First-principles data

Q: What does PBEsol give for the (010) surface of HfTaNbC3 (Imm2) (9.0 Å film)?
A: The nearest-neighbor distance averaged over all atoms is 2.162 Å, the film thickness (nucleus to nucleus) is 6.806 Å and the shortest interatomic contact is 2.057 Å.

Q: What does HSE06 give for Br substituting for Se in Li3PSeS3 (Cm) (1 in 8)?
A: The calculated HOMO-LUMO gap is 1.617 eV, the net spin magnetic moment per cell is 1 μB and the maximum atom-resolved spin moment is 0.280 μB.

Q: What does PBEsol give for the (001) face of diamond-cubic germanium (slab thickness 10.0 Å, H-passivated)?
A: The ionization energy is 4.71 eV.

Q: What does rev-vdW-DF2 give for a two-dimensional structure of α-germanium(II) selenide (Pnma, orthorhombic) (2-layer slab)?
A: The ionization energy is 4.70 eV.
When GeSe (orthorhombic (GeS-type, Pnma)) is measured, the ionisation energy is 5.47 eV (photoemission).

Q: What does EAM (force field) give for the (11-20) face of FeNi4Pt2 (R-3m, rhombohedral) (5.3 Å thick film)?
A: The surface formation energy is 2.40 J/m².

Task: estimate the PBE result for the (11-20) face of CdHgS4Zn2 (P3m1, trigonal) (8.0 Å thick film).
Answer: E_vac − E_CBM 4.34 eV

Task: estimate the PBEsol result for W4TaMo3 (Pm).
Answer: DOS near EF (about ±0.4 eV) 0.536 states/eV per atom and WMo–WTa mixing energy (Ama2 endmembers as reference) -24.44 meV atom⁻¹

Task: estimate the rSCAN result for the (010) face of Ge2Sc2SeTe4 (Cm, monoclinic) (11.5 Å thick film) (remark: doubtful: it includes the strain energy of another functional's geometry).
Answer: surface formation energy 0.16 J/m²

Task: estimate the r2SCAN result for TiSn3S7Se (Cm).
Answer: a-axis length 12.56 Å, b 7.452 Å and c 7.242 Å

Task: estimate the PBEsol result for a (010) thin film of CoFe (t_film ≈ 8 Å, surface ∥ parent {110}_cubic, outermost Fe → Al).
Answer: DOS near EF (about ±0.2 eV) 0.927 states/eV per atom, electron spin polarization in an energy window around EF -50.17 % and maximum atom-resolved spin moment 2.348 μB

Q: What does r2SCAN give for Pb at the Ti position (Pb_{Ti}) in ordered Zr0.5Ti0.5N (R-3m, rhombohedral) (1 of 7 replaced)?
A: The a-axis length is 3.202 Å, the c is 15.38 Å, the average distance from the dopant site to its 6 nearest neighbors is 2.434 Å and the change in cell volume per atom is 5.160 %.

Task: estimate the optB88-vdW result for GaBAl6N8 (Pm).
Answer: harmonic average of the effective mass of holes over crystal directions 0.851 m₀

Q: What does PBE give for the (11-20) face of N2TaW (P-6m2, hexagonal) (5.8 Å thick film)?
A: The DOS near EF (about ±0.2 eV) is 0.580 states/eV per atom.

Task: estimate the PET-MAD-S 1.6 (machine-learned potential) result for a neutral C vacancy (next to 6 V) in TiVRuC (P-3m1) (32-atom cell, from the pure elements).
Answer: E_f 1.93 eV

Task: estimate the PBEsol result for NbRu2Ti (Fm-3m, cubic).
Answer: Fermi-surface average of vF 3.422 10⁵ m/s

Task: estimate the SevenNet-0 (machine-learned potential) result for a neutral Se-on-S antisite defect (Se_{S}) in ordered ZnS0.5Se0.5 (P-4m2, tetragonal) (32-atom cell, chemical potentials of the pure elements).
Answer: E_f 0.17 eV